Computed values

Q: What does r2SCAN+rVV10 give for the ordered SbBr2.5Cl0.5 (100) surface in P1, triclinic?
A: The γ_surf is 0.13 J/m^2.

Q: What does HSE06 give for ordered Mg0.5Cd0.5Sb in P21/c, monoclinic?
A: The calculated E_g^dir is 1.24 eV.

Experimentally, BaV2O6 (C222) has a bulk modulus of 50 GPa (powder X-ray diffraction in a diamond anvil cell below 4 GPa).
Task: estimate the r2SCAN+U result for barium metavanadate in C2, monoclinic.
Answer: bulk modulus 25 GPa

Task: estimate the r2SCAN result for InS3Th4 in Pm-3m, cubic.
Answer: mass density 9.09 g/cm^3, formation energy ΔE_cp relative to the most competing phases 156 meV per atom, atomization energy per atom 5.86 eV/atom and DOS at the Fermi level 0.74 per eV per atom